Volume: theory against experiment

C5H9Cl4FeN2 (P21): calculated: r2SCAN+rVV10 13.03 Å³/atom | lab: 14.27 Å³/atom (300 K, diffraction)
C8H6BrCl3O (P-1): calculated: r2SCAN+rVV10 12.85 Å³/atom | lab: 13.93 Å³/atom (293 K, diffraction)
AgAlTe2 (I-42d): calculated: r2SCAN 30.71 Å³/atom; LDA 28.96 Å³/atom; PBEsol 29.91 Å³/atom | lab: 29.31 Å³/atom (diffraction)
h-TbInO3: calculated: LDA 13.61 Å³/atom; HSE06 14.09 Å³/atom; r2SCAN 14.12 Å³/atom | lab: 14.14 Å³/atom (273 K, diffraction)
rossite CaV2O6·4H2O: calculated: r2SCAN 9.93 Å³/atom | lab: 10.13 Å³/atom (298 K, diffraction)
C26H17F2NO4 (P-1): calculated: rVV10 9.691 Å³/atom; SevenNet-l3i5+D3(BJ) (machine-learned potential) 9.62 Å³/atom | lab: 10.11 Å³/atom (173 K, diffraction)
SiBr2 (C2/c): calculated: r2SCAN+rVV10 33.54 Å³/atom | lab: 34.42 Å³/atom (250 K, diffraction)
Cs2Th(NO3)6 (P21/c): calculated: r2SCAN 14.96 Å³/atom | lab: 14.50 Å³/atom (123 K, diffraction)